{"formula": "AlIn2GaN4", "sg": "P-42m", "xc": "PET-OMat-S (machine-learned potential)", "compression modulus [GPa]": 145}
{"formula": "SnSSe", "sg": "P3m1", "case": "sheet, 2 layers", "xc": "PBE0@PBE", "calculated lowest direct band-gap energy E_dir [eV]": 2.609}
{"formula": "6H-ZnS", "sg": "P63mc", "case": "(10-10) surface, 10.9 Å film", "measured": "bulk ZnS (6H, P63mc): band gap = 3.84 eV", "xc": "r2SCAN", "calculated VBM–CBM gap [eV]": 1.45}
{"formula": "HgZnTe2", "sg": "P3m1", "case": "Cl substituting for Te (next to 1 Hg and 3 Zn), 1 in 18", "xc": "SevenNet-0 (machine-learned potential)", "substitutional energy [eV]": -0.61}
{"formula": "TaTiHf4Nb2Si8", "sg": "Cmmm", "xc": "PET-OMAD-S (machine-learned potential)", "compression modulus [GPa]": 145}
{"formula": "WMo2C3", "sg": "P-6m2", "xc": "rSCAN", "DOS within ~0.4 eV of E_F [states/eV per atom]": 0.200}
{"formula": "Sn2Ge3SeTe4(010) surface", "sg": "Cm", "case": "6.3 Å film", "xc": "PBEsol", "remark": "doubtful: the k-mesh, or the interpolation on it, may be too coarse", "E_vac − E_CBM [eV]": 4.24}
{"formula": "CsI3", "sg": "Pnma", "case": "(001) surface, 10.1 Å film", "measured": "bulk CsI3 (Pnma): band gap = 1.79 eV (single crystal)", "xc": "HSE06@PBE", "calculated VBM–CBM gap [eV]": 2.76}
{"formula": "SrAlGeH", "sg": "P3m1", "case": "neutral vacancy on the Sr sublattice (VSr), 36-atom cell, from the pure elements", "xc": "r2SCAN", "formation enthalpy [eV]": 4.77}
{"formula": "MoGeSi", "sg": "I4mm", "case": "(100) surface, 9.8 Å film", "xc": "PBEsol", "remark": "doubtful: it includes the strain energy of another functional's geometry", "surface energy σ [J m⁻²]": 2.52}
{"formula": "ZrTaMo", "sg": "Cmmm", "xc": "PBE", "DOS within ~0.2 eV of E_F [states/eV per atom]": 1.147}
{"formula": "MgCdTiSnO6", "sg": "R3", "xc": "PBE", "remark": "doubtful: it includes the strain energy of another functional's geometry", "ΔH_mix relative to Cd2TiSnO6 (R3) and Mg2TiSnO6 (R3) [meV per atom]": 8.314}
{"formula": "GaAl3P4", "sg": "P1", "case": "neutral vacancy on the P sublattice (VP) (site 2 of 4), 32-atom cell", "xc": "r2SCAN", "calculated width of the largest electronic gap close to E_F [eV]": 1.079, "calculated occupied-unoccupied gap [eV]": 0.483}
{"formula": "CdZnO2(11-20) surface", "sg": "P3m1", "case": "5.1 Å film", "xc": "HSE03", "E_vac − E_CBM [eV]": 4.19}
{"formula": "Hf2GeSiO8", "sg": "I-4", "xc": "PBE", "remark": "doubtful", "directionally averaged hole effective mass (harmonic mean) [m0]": 1.470}
{"formula": "β-GaS", "sg": "P63/mmc", "measured": "band gap = 2.5 eV", "xc": "revPBE+D3(BJ)", "calculated VBM–CBM gap [eV]": 1.68}
{"formula": "W2Mo3S3Se7", "sg": "Cm", "case": "P on the S site (PS) (site 3 of 3), 1 in 6", "xc": "r²SCAN+D3(BJ)", "calculated width of the largest electronic gap close to E_F [eV]": 0.787, "calculated occupied-unoccupied gap [eV]": 0.000}
{"formula": "AlB5As6", "sg": "Pm", "xc": "GFN1-xTB (tight binding)", "calculated width of the largest electronic gap close to E_F [eV]": 0.261, "calculated occupied-unoccupied gap [eV]": 0.261}
{"formula": "WGeSi", "sg": "Amm2", "case": "neutral vacancy on the Ge sublattice (VGe) (next to 2 Ge, 3 Si and 5 W), 24-atom cell", "xc": "PBEsol", "mean outward displacement of first-shell atoms from the defect site [Å]": -0.057, "maximum atomic displacement in the host lattice [Å]": 0.207}
{"formula": "Sc2In(10-10) surface", "sg": "P63/mmc", "case": "4.3 Å film", "xc": "PBEsol", "electron work function [eV]": 3.58}
{"formula": "Hf2Zr2S4Te3Se", "case": "atomically thin sheet", "xc": "PBEsol", "electron work function [eV]": 5.12}
{"formula": "B1 CsCl(001) surface", "case": "10.3 Å film", "measured": "bulk CsCl (Pm-3m): band gap = 8.3 eV", "xc": "HSE06", "calculated lowest direct band-gap energy E_dir [eV]": 5.848}
{"formula": "AlBN2", "sg": "P3m1", "case": "neutral H interstitial (H_{i}), under -1% of biaxial strain in the (0001) plane, 36-atom cell", "xc": "PBEsol", "maximum atomic displacement in the host lattice [Å]": 0.503}
{"formula": "YAlO3", "case": "(11-20)-oriented slab, about 8 Å thick (on the ordered crystal's own axes)", "xc": "r2SCAN", "E_vac − E_VBM [eV]": 6.75}